DFT results

tetragonal perovskite SZO by vdW-DF3-opt1 → atomic volume 13.8 Å³ per atom; vs measured: SrZrO3 (Pnma): volume = 13.79 Å³/atom (diffraction)
cinnabar mercuric telluride, -1% biaxial strain in the (11-20) plane by optB88-vdW → atomic volume 31.8 Å³ per atom; vs measured: unstrained HgTe (F-43m): volume = 34.01 Å³/atom (diffraction)